Calculated properties

Task: estimate the SOGGA result for Pb_Ag in triclinic LaAu10Ag2 (space group P-1, triclinic) (1 in 4).
Answer: electronic density of states near the Fermi level (within about 0.4 eV) 0.353 states/eV per atom

Q: What does SCAN+rVV10 give for Hf4ZrSSe9 (space group P3m1)?
A: The calculated maximum gap around the Fermi energy is 0.695 eV and the calculated E_LUMO − E_HOMO is 0.695 eV.

Q: What does WC give for the (110) surface of Mg5NiZn4 (space group P4/mmm) (6.7 Å film) (remark: doubtful)?
A: The electronic density of states near the Fermi level (within about 0.2 eV) is 0.442 states/eV per atom.

Task: estimate the MGGAC result for the (10-10) surface of Nb2RuAl3 (space group P63/mmc) (4.5 Å film).
Answer: work function Φ 3.9 eV

Task: estimate the HSE06 result for a (11-20) film of Zr4GeC2As (about 8 Å thick).
Answer: calculated band gap 0.0 eV

Task: estimate the r2SCAN result for monoclinic In5Ga2AsSb6 (space group Cm, monoclinic).
Answer: a 7.808 Å, cell length b 4.508 Å and c lattice constant 25.93 Å

Q: What does PET-OMAD-S (machine-learned potential) give for monoclinic Ca2PdPtIn (space group C2, monoclinic)?
A: The arithmetic mean of the Voigt and Reuss shear moduli is 26.80 GPa, the VRH Young's modulus is 71.14 GPa, the maximum zone-centre vibrational frequency of the computational cell is 208.2 1/cm, the E_mix (ref. Ca2Pt2In and Ca2Pd2In, both C2/c) is -1.608 meV/atom, the Poisson's ratio (Hill) is 0.327 and the longitudinal sound velocity vl (polycrystalline) is 3.747 km s⁻¹.

Task: estimate the r2SCAN result for a (001)-oriented cubic CaIrP surface (space group P213, cubic) (9.2 Å film).
Answer: avg. NN distance rNN 2.463 Å, extent of the slab's atomic coordinates along the surface normal 8.271 Å and separation of the closest pair of atoms 2.204 Å

Q: What does r2SCAN give for monoclinic Ti4Ta2MoWAl16 (space group Pm, monoclinic)?
A: The crystallographic density Dx is 5.621 g/cc, the a is 6.371 Å, the cell length b is 7.880 Å, the c lattice constant is 7.824 Å, the conventional unit-cell parameter β is 108.0 deg and the mean bond length at the Mo site for 12-fold coordination is 2.816 Å.

Q: What does vdW-DF3-opt1 give for HfWSi (space group Pnma)?
A: The electronic density of states near the Fermi level (within about 0.4 eV) is 0.404 states/eV per atom.

Task: estimate the PBEsol result for the (11-20) surface of Zn5S2SeTe2 (space group R3m) (4.0 Å film).
Answer: calculated band gap 2.7 eV

Q: What does PBEsol give for orthorhombic Ba3NiRu2Ir3As6 (space group F222, orthorhombic)?
A: The E_form is -0.7 eV atom⁻¹.

Q: What does PBEsol+DMFT give for Ti_Cr in hexagonal TaCrB4 (space group P6/mmm, hexagonal) (1 in 4)?
A: The largest lasting magnetic moment of any d shell in the paramagnetic regime is 0.956 Bohr magnetons and the maximum instantaneous local moment of a d shell is 2.118 Bohr magnetons.

Q: What does PBEsol+DMFT give for cubic Ni3Pb (space group Pm-3m, cubic)?
A: The calculated band gap is 0.0 eV.

Q: What does PBEsol give for IrRh2 (space group I41/amd)?
A: The volume is 14 Å³/atom.

Task: estimate the r2SCAN result for neutral V_O (site 6 of 8) in trigonal Sn12GeSiO16 (space group P3m1, trigonal) (30-atom cell).
Answer: mean outward displacement of first-shell atoms from the defect site -0.174 Å and maximum host-atom displacement 0.177 Å

Task: estimate the PBEsol result for a (10-10)-oriented hexagonal Pd3Ni3Ge2Si surface (space group P-62m, hexagonal) (21.5 Å film).
Answer: electronic density of states near the Fermi level (within about 0.2 eV) 0.322 states/eV per atom

Task: estimate the r2SCAN result for the (010) surface of InGa2P2Sb (space group Cm) (4.1 Å film).
Answer: specific surface energy 0.5 J/m2

Task: estimate the PET-OMAD-S (machine-learned potential) result for neutral V_La in tetragonal La2AlSi2 (space group P4/mbm, tetragonal) (30-atom cell, from the pure elements).
Answer: defect formation enthalpy ΔHf 2.9 eV

Task: estimate the PBEsol result for Zr_Ta (site 2 of 2) in monoclinic SrTa2V2O11 (space group Cm, monoclinic) (1 in 4).
Answer: energy of substitution 1.3 eV

Q: What does r²SCAN+rVV10 give for cubic Ba2PoMnO6 (space group Fm-3m, cubic) (remark: not the ground state)?
A: The net magnetic moment μ is 0.3 Bohr magnetons per atom.

Q: What does PBEsol give for Y7CoI12 (space group R-3)?
A: The E_form is -1.4 eV atom⁻¹.

Q: What does r2SCAN give for cubic YbHg (space group Pm-3m, cubic)?
A: The volume is 25 Å³/atom.
When it is measured, the volume is 26.05 Å³/atom (diffraction).

Task: estimate the PBEsol result for a (010)-oriented monoclinic LaScNiS3 surface (space group P21/m, monoclinic) (9.3 Å film).
Answer: specific surface energy 1.1 J/m2